First-principles data

| Compound | Symmetry | System | Method | Remark | Result | experiment |
|---|---|---|---|---|---|---|
| ordered AlSe0.5S0.5 | No. 187 | - | PBE+D3(BJ) | - | calculated minimum vertical band gap 2.338 eV | - |
| KLiMoCl6 | No. 216 | - | SevenNet-l3i5 (machine-learned potential) | without LO-TO splitting | top zone-centre optical mode 336 cm-1 | - |
| MgCuPCl | No. 25 | external pressure of 6 GPa | r²SCAN | - | mean density of states in a window of roughly ±0.2 eV centred on E_F 0.195 states/eV per atom; average band velocity magnitude at E_F 5.295 10⁵ m/s | - |
| FeNi2 | No. 139 | - | PBE | - | magnetic moment 1.27 μB/atom | FeNi2 (alloy, Fm-3m): saturation moment per atom 1.444 μB (2 K, SQUID) |